r2SCAN+rVV10 predicts that Pd2Hg (Immm) has an average volume per atom of 16.3 Å3/atom. HSE06 hybrid DFT gives monoclinic Nb2O5 (niobium pentoxide) (C2, no. 5) an average volume per atom of 13.6 Å3/atom. As measured, Nb2O5 (C2/c) has a volume of 11.91 Å³/atom (diffraction). r2SCAN meta-GGA predicts that MAX-phase Hf2SnN has an average volume per atom of 16.6 Å3/atom. r2SCAN meta-GGA gives cubic VRe (Pm-3m, no. 221) an average volume per atom of 13.8 Å3/atom. r2SCAN meta-GGA gives tetragonal MgNi2P2 (I4/mmm, no. 139) an average volume per atom of 13.1 Å3/atom. r2SCAN meta-GGA gives monoclinic K2Mg2TeO6 (C2/m, no. 12) an average volume per atom of 13.8 Å3/atom. HSE06+D3 gives monoclinic BaSbI (P21/m, no. 11) an average volume per atom of 35.5 Å3/atom. r2SCAN meta-GGA gives tetragonal Li2V5Os (P-4m2, no. 115) an average volume per atom of 13.1 Å3/atom. r2SCAN meta-GGA predicts that trigonal Ca3Cu2Zn2P4 (P-3m1, no. 164) has an average volume per atom of 18.6 Å3/atom. Measurements on Ca3Cu2Zn2P4 (P-3m1) find a volume of 18.71 Å³/atom (diffraction). r2SCAN meta-GGA predicts that orthorhombic Ca2CuH3 (Immm, no. 71) has an average volume per atom of 14.0 Å3/atom. r2SCAN+rVV10 predicts that orthorhombic K2TiO3 (potassium metatitanate) (Cmc21, no. 36) has an average volume per atom of 18.7 Å3/atom. DFT (PBEsol) predicts that Li3Mg2Pd3Ge3 (P3m1) has an average volume per atom of 15.2 Å3/atom. r2SCAN meta-GGA gives LuScRuPt (F-43m) an average volume per atom of 17.8 Å3/atom. r2SCAN+rVV10 gives Sn2(BF4)Cl3 (P31m) an average volume per atom of 18.6 Å3/atom. r2SCAN meta-GGA gives orthorhombic sodium hydroxide an average volume per atom of 10.6 Å3/atom. Experiment gives NaOH (P21/m) a volume of 10.98 Å³/atom (diffraction). r2SCAN meta-GGA gives PdSb2 (Pa-3) an average volume per atom of 23.1 Å3/atom. As measured, it has a volume of 22.45 Å³/atom (diffraction).